Computed values

Calculations on Mg3MnPd6 in P21/m with r2SCAN yield a net spin moment of 0.00 μB per atom. Calculations on NiPdPtCu in P4mm with r2SCAN yield a net spin moment of 0.39 μB per atom. With r2SCAN, we obtain for Li3CeNp2Se6 in C2/m a net spin moment of 0.75 μB per atom. Calculations on VPd5Zn4 in P4/mmm with r2SCAN yield a net spin moment of 0.00 μB per atom. With r2SCAN, we obtain for ScMnCoB2 in I-4m2 a net spin moment of 0.00 μB per atom. With r2SCAN, we obtain for ThCr2Si2-type LaCo2P2 in I4/mmm a net spin moment of 0.00 μB per atom. Experiment gives it a net moment of 0.184 μB/atom (at 2 K, from Arrott plots of the magnetisation, on a single crystal). With r²SCAN+rVV10, we obtain for KPuSn2Br8 in P2/m a net spin moment of 0.42 μB per atom. Calculations on PbFeNpO6 in P-31c with r²SCAN+U yield a net spin moment of 0.00 μB per atom. With r²SCAN+U+rVV10, we obtain for Mn3SBr7 in P3 a net spin moment of 1.09 μB per atom. Calculations on AgMn2Te4 in Fd-3m with r²SCAN+rVV10 yield a net spin moment of 1.01 μB per atom. Calculations on SrFePdAl5 in Imm2 with r2SCAN yield a net spin moment of 0.28 μB per atom. Calculations on YMn2GeN in Cmcm with r2SCAN yield a net spin moment of 0.00 μB per atom. Calculations on Ni5Cu in Cmmm with r2SCAN yield a net spin moment of 0.55 μB per atom. With r2SCAN, we obtain for Sc4SiTe in C2/c a net spin moment of 0.00 μB per atom. With r2SCAN, we obtain for CsAgIrF6 in C2 a net spin moment of 0.11 μB per atom. Calculations on Ti8Sn2Sb in C2/m with r2SCAN yield a net spin moment of 0.00 μB per atom.